DFT results

crystal, symmetry, case, theory, result, measured
neptunium gold silicide NpAu2Si2, "I4/mmm, tetragonal", -, MACE-MPA-0 (machine-learned potential), atomic volume 18.7 Å³/atom, volume 18.44 Å³/atom (diffraction)
manganese iron germanide MnFe2Ge3, "Cmmm, orthorhombic", -, BEEF-vdW, ΔHf -0.10 eV/atom, -
calcium bismuth oxide Ca7Bi3O2, "I4/mmm, tetragonal", -, LDA, ΔHf -1.76 eV/atom, -
Nb2ReS6, Cm, -, vdW-DF3-opt2, atomic volume 18.3 Å³/atom, -
intermetallic YCu2Sn2, "P4/nmm, tetragonal", +1% (001) biaxial strain, HSE12s, atomic volume 20.7 Å³/atom, -
AgNi8In3, R3m, at 5 GPa, PET-OMAD-S (machine-learned potential), atomic volume 12.7 Å³/atom, -
perovskite-type Mn4C, Pm-3m, +2.4% uniaxial strain along [001], PBEsol+DMFT, long-time d-shell moment in the paramagnet (maximum over sites) 2.791 Bohr magnetons; instantaneous d-shell moment (maximum over sites) 3.260 Bohr magnetons, -
IrSbTe, "Pmn21, orthorhombic", in the IrAsTe lattice, r2SCAN, K0 219 GPa, -